Computed values

crystal & symmetry & case & observed & functional & remark & result \\
\hline
Al$_{3}$Zr$_{3}$C & Fd-3m & - & - & GGA-PBEsol & - & intrinsic (phonon-limited) resistivity along the easy transport direction at 300 K 144.84 micro-ohm cm; maximum-to-minimum directional resistivity ratio 1.00; phonon-limited electrical resistivity at 77 K from the Ziman formula 18.80 micro-ohm cm; phonon-limited (1/ρ)(dρ/dT) at T = 300 K 0.385 % per K; electron mean free time in the Drude model at 300 K 7.3 fs; ħω_p (PBEsol) 2.15 eV \\
TbMn2Ge2 & I4/mmm & - & - & Meep, on r2SCAN & - & WGP extinction ratio at 365 nm 33.6 dB; transmission of the wire grid at 365 nm 64 % \\
SnO$_{2}$ & Pbcn & temperature: 300, mass of: Sn, mass: 75.4 & - & Boltzmann equation in PET-OMat, on a structure that the potential relaxed and DFT didn't, with Sn's mass set to 75.4 & - & average κ$_{L}$ at 300 K (MLIP, BTE, one element's mass modified) 23.67 W m⁻¹ K⁻¹; maximum directional κ$_{lat}$ at T = 300 K from the phonon BTE with an ML potential and an artificial mass for one element 25.44 W m⁻¹ K⁻¹; lowest directional κ$_{L}$ at 300 K from the phonon Boltzmann transport equation using a machine-learning interatomic potential, with one element's mass modified 21.71 W m⁻¹ K⁻¹; lattice thermal conductivity anisotropy ratio κ$_{max}$/κ$_{min}$ at 300 K (BTE, machine-learned potential, one element's mass changed) 1.17; mean lattice thermal conductivity κ$_{l}$ at 300 K from Boltzmann transport using an ML potential, with all elements monoisotopic and one assigned a different mass 24.19 W m⁻¹ K⁻¹; mean relative phonon linewidth at 300 K (BTE, machine-learning potential, one element's mass changed) 0.84 % \\
Mg3MoO6 & R3 & - & - & r²SCAN & - & lattice thermal conductivity along the a axis at 300 K from the Boltzmann transport equation with r2SCAN 6.74 W m⁻¹ K⁻¹; b-axis lattice thermal conductivity at 300 K from the Boltzmann transport equation with r2SCAN 6.74 W m⁻¹ K⁻¹; lattice thermal conductivity κ$_{L}$ in the c direction at 300 K from the phonon BTE with the r2SCAN functional 6.13 W m⁻¹ K⁻¹; phonon MFP at 50% of cumulative κ$_{L}$ at 300 K from the Boltzmann transport equation with r2SCAN 36.9 nm; r2SCAN-BTE orientationally averaged lattice thermal conductivity at 300 K in the isotopically pure limit 6.63 W m⁻¹ K⁻¹; Γ$_{4ph}$/Γ$_{total}$ of heat-carrying phonons at 300 K (r2SCAN, BTE) 4.4 % \\
Al$_{6}$CoSi$_{2}$ & P-62m & - & - & r²SCAN & - & bulk modulus 104 GPa \\
TaFeMn$_{2}$O$_{6}$ (10-17) surface & R3 & - & - & r²SCAN & perhaps lowered by a distortion & E$_{surf}$ 1.0 J/m^2 \\
KTiHP$_{2}$O$_{8}$ & Pc & - & - & r2SCAN+U & - & magnetization M 0.0 μ_B/atom \\
AgGaTe2 & I-42d & - & formation enthalpy -140.2 kJ/mol & HSE & - & formation enthalpy -0.4 eV atom⁻¹ \\
alpha-Al$_{2}$O$_{3}$ & - & - & volume 8.47 Å³/atom (diffraction) & HSE & - & cell volume per atom 8 Å^3/atom \\
chalcopyrite GaCuTe$_{2}$ & - & temperature: 600, bands: hse06, doping: 19 & - & r2SCAN's bands fitted to HSE06's (with spin-orbit coupling) & - & signed HSE06+SOC energy gap of the underlying bands (negative = overlap) 1.18 eV \\
CdTl$_{2}$GeTe$_{4}$ & I-42m & - & - & HSE06, of the electrons alone, at long wavelengths & - & linear birefringence 0.085; RI 3.210 \\
VDy$_{2}$O$_{5}$ & Pnma & - & - & r2SCAN+U & - & cell volume per atom 13 Å^3/atom \\
HgAgDy & P6$_{3}$/mmc & - & - & r²SCAN & - & G 23 GPa; E 63 GPa \\
akermanite MgCa$_{2}$Si$_{2}$O$_{7}$ & - & - & - & a fit to the RPA's screening (on r2SCAN's bands) & - & range-separation parameter μ 1.41 Å⁻¹ \\
TaSn2 & Fddd & - & volume 22.04 Å³/atom (diffraction) & r²SCAN & - & cell volume per atom 22 Å^3/atom \\
AlZn$_{3}$Ba$_{2}$ & P-6m2 & - & - & r²SCAN & the magnetic order is undecided & magnetization M 0.0 μ_B/atom \\
marokite (Mn$_{2}$CaO$_{4}$) & - & - & - & Boltzmann equation in r2SCAN+U & without scattering by spins & ratio of maximum to minimum directional lattice thermal conductivity at 300 K from the Boltzmann transport equation with r2SCAN+U 1.45; minimum over directions of the lattice thermal conductivity κ$_{l}$ at 300 K from Boltzmann transport using r2SCAN with a Hubbard U correction 5.15 W m⁻¹ K⁻¹; directionally averaged κ$_{L}$ at 300 K (BTE, r2SCAN+U) 5.98 W m⁻¹ K⁻¹; κ$_{l}$,avg at T = 300 K and grain size d = 20 nm from r²SCAN+U 3.23 W m⁻¹ K⁻¹ \\
Ti$_{3}$Co$_{3}$Li$_{4}$Sb$_{2}$O$_{16}$ & Cm & - & - & r2SCAN+U+rVV10 & - & calculated E$_{g}$^dir 1.24 eV \\
BeHgSe$_{2}$ & I-42d & temperature: 600, bands: hse06, carriers: holes, doping: 19 & - & strained cells' levels (r2SCAN, without spin-orbit coupling) & - & DP constant for holes 1.5 eV \\
pyrochlore In$_{2}$Mn$_{2}$O$_{7}$ & - & - & - & r²SCAN & - & phonon MFP at 50% of cumulative κ$_{L}$ at 300 K from the Boltzmann transport equation with r2SCAN 15.4 nm; Γ$_{4ph}$/Γ$_{total}$ of heat-carrying phonons at 300 K (r2SCAN, BTE) 19.0 % \\
(H3O)2TiF6 & P41212 & - & - & r2SCAN+rVV10 & - & magnetization M 0.0 μ_B/atom \\
W$_{4}$Sr$_{7}$O$_{19}$ & C2/m & - & - & DD-r2SCANH with spin-orbit coupling & - & DD-r²SCANH direct–fundamental gap difference E$_{g}$,dir − E$_{g}$ 0.00 eV \\
Pb3TiO5 & P21 & - & - & HSEsol & - & cell volume per atom 18 Å^3/atom \\
Ta$_{3}$O$_{7}$F & Cmmm & - & - & r2SCANh & - & calculated E$_{gap}$ 3.6 eV \\